Computed values

CdF2, two-dimensional structure; HSE06; ionization potential: 10.31 eV
ScF3 [Pm-3m]; PET-OMAD-S (machine-learned potential); volume: 16.3 Å³/atom [measured: volume 16.15 Å³/atom (300 K, diffraction)]
AgZn [Fd-3m]; LDA; volume: 14.8 Å³/atom [measured: AgZn (Pm-3m): volume 15.72 Å³/atom (diffraction)]
Ge3Si3N8 [C2], under uniaxial strain of -2.4% in the [001] direction; PET-OMat-S+D3(BJ) (machine-learned potential); energy relative to the unstrained cell: 3.962 meV/atom; uniaxial stress, positive in tension: -4.839 GPa
hcp Rh [P63/mmc]; AM05; mean Fermi velocity: 3.901 10⁵ m/s
HfGe3O8 [P2/m], lattice fixed to that of HfTi3O8; PBEsol+U; electron effective mass: 0.19 m_e
PbBr2 [Cmce], -0.5% biaxial strain in the (001) plane; GW (G0W0@PBE); calculated band gap: 3.72 eV [measured: unstrained PbBr2 (Pnma): optical gap 3.97 eV (8 K, polarized reflectance)]
rutile-type NiF2, -1.6% isotropic strain within the (001) plane; MACE-MPA-0 (machine-learned potential); energy relative to the unstrained cell: 2.577 meV/atom; mean in-plane stress, positive in tension: -2.253 GPa
TeSe3 [Fmmm]; LDA; density of states within about 0.4 eV of the Fermi level: 0.520 states/eV per atom
θ-TaN, -3% isotropic strain within the (0001) plane; MACE-MPA-0 (machine-learned potential); volume: 10.4 Å³/atom [measured: unstrained TaN (P-6m2): volume 10.78 Å³/atom (diffraction)]
Sn3GeO8 [Immm], +0.5% isotropic strain within the (100) plane; TPSS; hole mass (harmonic mean over directions): 1.391 m_e
Cs4MnAs2Cl12 [R-3m], uniaxial ε_[1-100] = +1.5%, ε⊥ = 0; PBEsol; magnetic moment: 0.26 μB/atom
NiFe [P-6m2]; rev-vdW-DF2; volume: 11.0 Å³/atom [measured: NiFe (P4/mmm): volume 11.49 Å³/atom (diffraction)]
K2Bi4S7 [C2/c]; PET-OMAD-S (machine-learned potential); shear modulus (Hill average): 8.14 GPa; Young's modulus (Hill average): 21.52 GPa; Poisson's ratio (Hill average): 0.322; longitudinal speed of sound in a polycrystal: 2.459 km/s; transverse speed of sound in a polycrystal: 1.259 km/s; elastic Debye temperature: 137.7 K
ZrMo3N4 [P-3m1], at 6 GPa; PBEsol; volume: 10.1 Å³/atom
SrPtZnGa [R3m]; PBE; density of states within about 0.2 eV of the Fermi level: 0.476 states/eV per atom; mean Fermi velocity: 5.844 10⁵ m/s
half-Heusler NbFeSb; PBE+U; shear modulus (Hill average): 78.83 GPa; Young's modulus (Hill average): 204.4 GPa; elastic constant C11: 316.8 GPa; elastic constant C12: 92.78 GPa; elastic constant C44: 62.12 GPa
InGaSbAs [Pmm2]; PBEsol; bulk modulus: 53 GPa
MoSeTe [P3m1], +1.5% isotropic strain within the (0001) plane; PBE+D3(BJ); volume: 22.4 Å³/atom
Fe2Pt3Ni3 [P-4m2]; PET-OMat-S (machine-learned potential); formation energy: -0.19 eV/atom
Li2Si2O5 [Ccc2], +1% isotropic strain within the (001) plane; rigid-ion Morse (force field); energy relative to the unstrained cell: 1.347 meV/atom; mean in-plane stress, positive in tension: 1.825 GPa
tetragonal HfO2, at a pressure of 20 GPa; MACE-MPA-0+D3(BJ) (machine-learned potential); volume: 10.0 Å³/atom [measured: HfO2 (P21/c) at ambient pressure: volume 11.53 Å³/atom (diffraction)]
Mg3Zn2Cd3S8 [Pm]; PBE; electron effective mass: 0.18 m_e
In3Al3N5P [P3m1]; PET-OMat-S (machine-learned potential); bulk modulus: 128 GPa
HoGdOs [Pnma]; PBE+U; volume: 24.4 Å³/atom
Si2CGe [P-4m2]; r2SCAN; density of states within about 0.2 eV of the Fermi level: 0.111 states/eV per atom
Sr3HfTi2O9 [P4/mmm]; PBE; volume: 13.0 Å³/atom
HfZrP2Br2, sheet, on the lattice of HfZrP2Cl2; PBE (remark: doubtful); electron effective mass: 5.99 m_e
TaNbO5 [Pmc2_1]; r2SCAN (remark: doubtful); hole mass (harmonic mean over directions): 4.370 m_e
PbSiGe2 [R3m]; PBE; volume: 27.2 Å³/atom
GaB2P3 [Cmc2_1], +1.2% isotropic strain within the (100) plane; PBE; volume: 14.7 Å³/atom
K2TaNbO6 [P4/mmm], at a pressure of 4 GPa; PBEsol (remark: without LO-TO splitting); highest zone-center phonon: 849 cm-1